Relaxed structures from a DFT study of γ-InSe (R3m) with Zn on 6.25% of the In sites (1.1×10²¹ cm⁻³); bulk layered crystal, periodic array of neutral dopants, site beside 3 Se and 1 In (in its layer's lower half, along z), at the undoped r2SCAN+rVV10 lattice

They can include metastable forms, forms that only their symmetry keeps from distorting, and reference structures, such as a clean host or a free molecule. Many lattices were held, and may come from another functional.

A doped cell (In15ZnSe16), relaxed in r2SCAN+rVV10 on the undoped crystal's lattice:
{"group": "R3m", "cell": {"a": 8.038, "c": 50.504}, "sites": [["In", "3a", 0, 0, 0.0547], ["In", "3a", 0, 0, 0.5048], ["In", "3a", 0, 0, 0.9993], ["In", "9b", 0.0004, 0.5002, 0.4995], ["In", "9b", 0.0008, 0.5004, 0.5548], ["In", "9b", 0.1667, 0.3334, 0.3326], ["In", "9b", 0.1668, 0.3335, 0.388], ["Se", "3a", 0, 0, 0.1411], ["Se", "3a", 0, 0, 0.2462], ["Se", "3a", 0, 0, 0.6408], ["Se", "3a", 0, 0, 0.7466], ["Se", "9b", 0.0002, 0.5001, 0.6408], ["Se", "9b", 0.0079, 0.504, 0.1425], ["Se", "9b", 0.0107, 0.5054, 0.2444], ["Se", "9b", 0.1667, 0.3334, 0.0798], ["Zn", "3a", 0, 0, 0.5575]]}

A doped cell (In15ZnSe16, net moment 0.3 μB), relaxed in r2SCAN+rVV10 on the undoped crystal's lattice:
{"group": "R3m", "cell": {"a": 8.038, "c": 50.504}, "sites": [["In", "3a", 0, 0, 0.0494], ["In", "3a", 0, 0, 0.4997], ["In", "3a", 0, 0, 0.5551], ["In", "9b", 0.0001, 0.5, 0.9995], ["In", "9b", 0.1668, 0.3335, 0.3881], ["In", "9b", 0.1668, 0.3337, 0.833], ["In", "9b", 0.167, 0.3339, 0.8884], ["Se", "3a", 0, 0, 0.1411], ["Se", "3a", 0, 0, 0.247], ["Se", "3a", 0, 0, 0.6413], ["Se", "3a", 0, 0, 0.7467], ["Se", "9b", 0.0003, 0.5001, 0.1412], ["Se", "9b", 0.0082, 0.5041, 0.7451], ["Se", "9b", 0.0101, 0.5051, 0.6432], ["Se", "9b", 0.1668, 0.3336, 0.5801], ["Zn", "3a", 0, 0, 0.9964]]}
